Computed values

compound  symmetry  functional  enthalpy of formation [eV/atom]  experiment
marcasite ruthenium diphosphide  -  vdW-DF-cx  -0.7  -
CsOs2O6  Fd-3m, #227  r²SCAN  -1.4  -
orthorhombic Ruddlesden–Popper La4310  Cmce, #64  r²SCAN  -2.7  -
TlGaTe2 (thallium gallium telluride)  I4/mcm, #140  PBE0  -0.5  -
tetragonal KO2  I4/mmm  PET-OMATPES (a learned potential that was trained on r2SCAN), at its own relaxed structure and not DFT's  -1.0  formation enthalpy = -284.93 kJ/mol (298 K)
α-strontium phosphate  -  optB88-vdW  -3.1  formation enthalpy = -985.4 kcal/mol (298 K)
tetragonal lanthanum oxychloride  -  r2SCAN+D3  -3.6  formation enthalpy = -243.9 kcal/mol, or -3.526 eV/atom (298 K)
Tl3VS4 (thallium vanadium sulfide)  I-43m, #217  GGA-PBEsol  -0.6  -
demicheleite-(I) (bismuth sulfoiodide)  Pnma, #62  PBE+D3  -0.5  formation enthalpy = -121.7 kJ/mol, or -0.4204 eV/atom (powder, 298 K, EMF of concentration cells)
Ta4AlC3 MAX phase  -  HSE06+D3  -0.7  -
crednerite CuMnO2  -  revPBE+D3  -1.1  -
YAuGe  P63mc, #186  r2SCAN0  -1.0  -